Calculated properties

RPBE run on Fe3Pb (space group Fm-3m, cubic) finished: DOS within ~0.2 eV of E_F = 0.878 states/eV per atom, average Fermi velocity = 3.230 10⁵ m/s, spin polarisation of the electronic states near the Fermi level = -50.37 %, largest local magnetic moment (spin contribution) = 2.689 μ_B
DFT (PBE) run on Mg6ZnO7 (space group R-3m, rhombohedral) (remark: doubtful: it includes the strain energy of another functional's geometry) finished: formation energy = -2.52 eV/atom
DFT (PBE) run on CoAgB2 (space group Amm2, orthorhombic) finished: average volume per atom = 10.3 Å³/atom
DFT (PBE) run on K8SeS3 (space group Pm-3m, cubic) finished: lattice parameter along the a axis = 7.538 Å, ρ_calc = 1.891 g/cm3, mean distance to the closest neighbouring atom = 3.255 Å
DFT (PBE) run on PbFe2SnO6 (space group R3, rhombohedral) finished: computed minimum direct band gap = 0.531 eV
DFT (PBE) run on Sn3Ge5 (space group P3m1, trigonal), +2% uniaxial deformation along [1-100] finished: strain averaged over the two transverse directions = -0.410 %
DFT (PBE) run on TaNbN2 (space group Pmm2), +2.4% biaxial strain in the (100) plane, other dimensions held finished: DOS within ~0.4 eV of E_F = 0.099 states/eV per atom, ΔE vs. the undeformed cell = 29.22 meV/atom, mean in-plane stress (negative in compression) = 17.12 GPa
HSE06@PBE run on In3AlO6 (space group R3, rhombohedral), (0001) plane strained biaxially by -2.4% finished: computed minimum direct band gap = 3.610 eV
DFT (PBE) run on GeSiO4 (space group P-421m, tetragonal) finished: formation energy = -2.09 eV/atom
DFT (PBEsol) run on InGa2AlO6 (space group R3, rhombohedral), under biaxial strain of +2.4% in the (0001) plane, other dimensions fixed finished: lowest zone-center optical phonon frequency (negative if imaginary) = 138.6 cm-1, mean electronic dielectric constant ε_∞ = 4.472, mean long-wavelength refractive index = 2.115, birefringence n_∥ − n_⊥ relative to the optic axis = -0.036
DFT (PBEsol) run on ZnSiO3 (space group Cm, monoclinic), (001) plane strained biaxially by +1% finished: computed band gap E_g = 0.97 eV
PET-OMat-S (machine-learned potential) run on Co4InZn (space group P-6m2, hexagonal) finished: Voigt–Reuss–Hill shear modulus = 29.18 GPa, VRH Young's modulus = 81.93 GPa, C11 = 214.1 GPa, C12 = 155.7 GPa, C13 = 59.62 GPa, C33 = 298.3 GPa
PBE+D3(BJ) run on PtS2 (space group P-3m1, trigonal) finished: average volume per atom = 17.2 Å³/atom [measured: volume = 18.26 Å³/atom (diffraction)]
r2SCAN meta-GGA run on zinc-blende ScN (space group F-43m, cubic) finished: mean electronic dielectric constant ε_∞ = 6.062, mean long-wavelength refractive index = 2.462, birefringence n_∥ − n_⊥ relative to the optic axis = 0.000 [measured: ScN (Fm-3m): electronic permittivity = 8.3 (film, spectroscopic ellipsometry), refractive index = 2.46]
AM05 run on YNi3 (space group Pm-3m) (remark: doubtful) finished: spin polarisation of the electronic states near the Fermi level = -48.34 %
DFT-LDA run on NiAs-type SnCu (space group P63/mmc) finished: DOS within ~0.2 eV of E_F = 0.329 states/eV per atom, average Fermi velocity = 11.63 10⁵ m/s
HSE06@PBE run on Cd4HgTe5 (space group Imm2) finished: computed minimum direct band gap = 1.006 eV [measured: Cd4HgTe5 (alloy, F-43m): band gap = 1.05 eV (300 K, optical transmission)]
SevenNet-l3i5 (machine-learned potential) run on wurtzite BP (space group P63mc) finished: energy relative to zinc blende = 4.12 meV/atom
DFT (PBE) run on wurtzite GaSb (remark: doubtful: the gap is so narrow that the bands may be crossed or inverted) finished: computed band gap E_g = 0.11 eV [measured: GaSb (P63mc): band gap = 0.84 eV (nanostructure, monochromated valence EELS onset)]
r2SCANh run on GaLuO3 (space group R32, rhombohedral) finished: computed minimum direct band gap = 4.443 eV
PET-OMat-S (machine-learned potential) run on AuInSn2 (space group P-3m1, trigonal) finished: Voigt–Reuss–Hill shear modulus = 6.77 GPa, VRH Young's modulus = 18.87 GPa, C11 = 44.09 GPa, C12 = 33.36 GPa, C13 = 25.03 GPa, C33 = 28.05 GPa
HSE06 hybrid DFT run on WVO4 (space group Pmma), spins ferromagnetic finished: largest local magnetic moment (spin contribution) = 1.565 μ_B
DFT (PBE) run on ZnCu (space group Pmma, orthorhombic) finished: DOS within ~0.2 eV of E_F = 0.258 states/eV per atom, average Fermi velocity = 11.68 10⁵ m/s
PET-OMat-S (machine-learned potential) run on GeBiScTe4, sheet (remark: without LO-TO splitting) finished: ω_max(Γ) = 224 cm-1